First-principles data

We ran PBEsol on Nb4CN4 (I4/m) and found that its enthalpy of formation is -1.03 eV atom⁻¹. We ran LDA on a sheet of alpha-SnO (P4/nmm) (2 layers) and found that its electron affinity is 3.75 eV. Experiment gives SnO (P4/nmm) an electron affinity of 3.8 eV (printed film about 4 nm thick, UPS). When the ordered GaP0.2As0.8 (11-20) surface (R3m) (8.1 Å thick) is calculated with LDA, the calculated electronic band gap is 1.10 eV. Measurements on bulk GaP0.2As0.8 (alloy, F-43m) find a band gap of 1.62 eV (300 K). We ran PW91 on neutral interstitial O (O_i) in hexagonal GeO2 (O-rich case, periodic cell with 27 atoms) (remark: doubtful: it includes the strain energy of another functional's geometry) and found that its defect formation energy is 1.97 eV. We ran LDA on the (100) surface of Ni2GaSb (Pmn21) (7.3 Å film) and found that its electronic density of states near the Fermi level (within about 0.2 eV) is 0.727 states/eV per atom. We ran PBE on substitutional As on the Se site (As_Se) (site 1 of 4) in a sheet of Sn2GeS2Se4 (8.33% As-doped) (remark: doubtful) and found that its E_vac − EF is 4.74 eV. When a (110)-oriented surface of yttrium scandium indium nitride (Y2ScInN4) (P4mm) (4.7 Å thick) is calculated with PBEsol, the average nearest-neighbor distance is 2.218 Å, the film thickness measured between the outermost atomic centers is 2.413 Å and the minimum nearest-neighbour distance is 2.081 Å. When the (010) surface of SnGeTe2 (Cm) (6.4 Å film) is calculated with LDA, the electron affinity is 4.46 eV. When a (001)-oriented surface of anhydrite (CaSO4) (14.0 Å thick) is calculated with PBEsol, the ionisation energy is 7.18 eV. We ran r2SCAN on a neutral As monovacancy (V_As) (next to 1 Al and 3 Ga) in CuPt-ordered Ga0.5Al0.5As (supercell of 64 atoms) (remark: doubtful) and found that its total magnetization of the cell is 0.500 Bohr magnetons and its largest local magnetic moment (spin contribution) is 0.037 Bohr magnetons. We ran PBE on Nb3Ga2 (P4/mbm) and found that its electronic density of states near the Fermi level (within about 0.2 eV) is 0.410 states/eV per atom. We ran PBEsol on K2Mg2SbAs (Imma) and found that its electron effective mass m* is 0.14 m_0. We ran PBE on the Al3PAs2 (010) surface (Cc) (17.9 Å thick) and found that its ionisation energy is 5.54 eV. When cobalt copper silicide (CoCuSi2) (Pmn21) is calculated with LDA (remark: doubtful: it includes the strain energy of another functional's geometry), the enthalpy of formation is -0.30 eV atom⁻¹. When substitutional Lu on the Y site (Lu_Y) in Y-Al compound YAl2 (Fd-3m) (on 1 of 8 sublattice sites) is calculated with r²SCAN+SOC, the substitution energy E_sub is 0.17 eV. We ran PBE+D3(BJ) on a nanosheet of TaNbWSe4S2 (Cm) (2-layer-thick film) (remark: doubtful) and found that its ionisation energy is 5.53 eV.